We ran r2SCAN+DMFT at 600 K with J = 1.15 eV and a fixed double counting on L12 Fe3Ni (j: 1.15, double counting: fixed, bands: r2scan, kelvin: 600) and found that its sensitivity of the electrical resistivity to a factor-of-ten decrease in the assumed scattering rate is 3 %, its DMFT-calculated S²/ρ in the PM phase at 600 K is 0.0 μW/(cm K²) and its electronic thermal conductivity κe in the paramagnetic state at 600 K from DMFT is 13.8 W/(m K). When orthorhombic AgPb4 [Ccce] is calculated with r2SCAN, with independent particles, the imaginary refractive index k of the film at 193 nm is 1.71 and the thin-film refractive index (n) at λ = 193 nm is 0.54. We ran AMSET without the carriers' screening of phonons (r2SCAN's bands fitted to HSE06's, with spin-orbit coupling) on Pb2Ti4O9F2 [C2/m] and found that its μp at 300 K from AMSET is 8 cm²/(V s), its AMSET power factor S²σ at optimal hole doping at 300 K is 3.8 μW/(cm K²), its thermoelectric power from AMSET for 10¹⁹ holes/cm³ at 300 K is 402 uV/K, its ZT_max (p-type, T = 300 K, κph assumed) is 0.11, its AMSET hole mobility along the second-best axis at 300 K is 10 cm²/(V s) and its hole POP scattering rate at 300 K (undoped crystal) is 107.2 per ps. We ran r2SCAN meta-GGA on tetragonal Hf2SiAs3 [P-4m2] and found that its shear modulus μ is 62 GPa and its E-modulus is 160 GPa. We ran r2SCAN meta-GGA on tetragonal RbCuMnS2 [I-4m2] and found that its net magnetic moment μ is 0.00 μB per atom. We ran BSE on r2SCAN on orthorhombic LiMgInO3 [Imm2] and found that its oxygen K-edge XANES linear dichroic signal is 2.58 Mb and its BSE core-exciton binding energy of the first O K-edge peak is -0.4 eV. When monoclinic Cu2ZrSe3 [C2/m] is calculated with Boltzmann equation in r2SCAN, the fractional contribution of intermode tunnelling to κph at T = 300 K from the phonon Boltzmann equation in r2SCAN is 11.79 %, the κL,max/κL,min at 300 K (r2SCAN, BTE) is 2.12, the minimum principal component of κph(300 K) from the BTE at the r²SCAN level is 0.84 W/(m K), the ⟨Γ/ω⟩ (phonon BTE, r2SCAN, 300 K) is 5.03 % and the κl,avg at T = 300 K (r²SCAN) is 1.36 W/(m K). We ran an optimally tuned hybrid (PBE-based, with a spin-orbit correction) on monoclinic AgZnGaSe3 [Cm] and found that its calculated lowest direct band gap minus fundamental band gap from the optimally tuned hybrid is 0.00 eV. When cubic CuSc2Se4 [Fd-3m] is calculated with r2SCAN+rVV10 (remark: without scattering by electrons; metallic, and in good metals electrons carry most of the heat; the lattice part leaves out scattering by electrons, so may be too high), the lattice thermal conductivity along the a axis at 300 K from the Boltzmann transport equation with r2SCAN is 5.55 W/(m K), the lattice thermal conductivity along the b axis at 300 K (BTE, r2SCAN) is 5.55 W/(m K), the lattice contribution to the c-axis thermal conductivity at 300 K from Boltzmann transport theory at the r2SCAN level is 5.55 W/(m K), the average LTC at 300 K excluding isotope scattering, from r2SCAN Boltzmann transport calculations is 5.63 W/(m K) and the lattice thermal conductivity along the most conductive direction at 300 K (BTE, r2SCAN) is 5.55 W/(m K). When the monoclinic Ca2Ru3O8(111) surface [C2/m] is calculated with r2SCAN meta-GGA, the valence band maximum below the vacuum level is 5.14 eV. We ran r2SCAN, from the optical spectrum on orthorhombic Y2AuAl [Amm2] and found that its free-carrier plasma energy is 3.29 eV. When Ti4MoCo3 [P4/mmm] is calculated with r2SCAN meta-GGA, the formation enthalpy is -0.30 eV per atom. We ran r2SCAN+rVV10 on hexagonal KInS2 [P63/mmc] and found that its formation enthalpy is -1.15 eV per atom. When orthorhombic thallium pentaphosphide (TlP5) [Pmc21] is calculated with r2SCAN meta-GGA, the formation enthalpy is -0.06 eV per atom. We ran r2SCAN meta-GGA on orthorhombic Ba5Bi3O11 [Amm2] and found that its net magnetic moment μ is 0.00 μB per atom. We ran r2SCAN+rVV10 on BiTeI [P3m1] and found that its incompressibility is 21 GPa. Experiment gives it a bulk modulus of 20.5 GPa (third-order Birch-Murnaghan fit).